YInSc2Ga2N6 (space group Cm, monoclinic)
functional: HSE
electron band mass: 0.52 m_0

Ti5Sn (space group Cmmm, orthorhombic)
functional: HSE
DOS within ~0.2 eV of E_F: 0.673 states/eV per atom

Ru4Al3Ge (space group P4/mmm)
functional: HSE
DOS within ~0.2 eV of E_F: 0.443 states/eV per atom

zinc gallium sulfide (space group I-42m, tetragonal)
functional: PET-OMat-S+D3(BJ) (machine-learned potential)
enthalpy of formation: -0.8 eV atom⁻¹

Ba2CdAl2O6 (space group C2/m, monoclinic)
functional: BEEF-vdW
remark: doubtful
m_h* (harmonic average over directions): 1.928 m_0

corundum-type vanadium trioxide (space group R-3c, rhombohedral), ε_[0001] = +0.8%, uniaxial
functional: r²SCAN
computed energy gap: 0.0 eV
expt.: unstrained V2O3 (monoclinic, antiferromagnetic insulator, C2/c): band gap 0.75 eV (single crystal, optical conductivity)

Ti3AuN (space group Pm-3m, cubic), (001) plane strained biaxially by +3%
functional: HISS
remark: doubtful: the cells may be in different spin or electronic states, so their differences needn't come from the stated change
net spin moment: 0.4 μB/atom

ZrNi2Si2 (space group I4/mmm, tetragonal), (110) plane strained biaxially by -0.75%
functional: r²SCAN
a-axis lattice constant: 3.749 Å
unit-cell parameter c: 9.569 Å
ρ: 6.539 g/cm³
mean nearest-neighbour distance: 2.371 Å
shortest Ni–neighbor distance in the first coordination shell: 2.245 Å
largest Ni–ligand distance in the first coordination shell: 2.245 Å
expt.: unstrained ZrNi2Si2 (I4/mmm): a = 3.75, c = 9.68 Å (diffraction)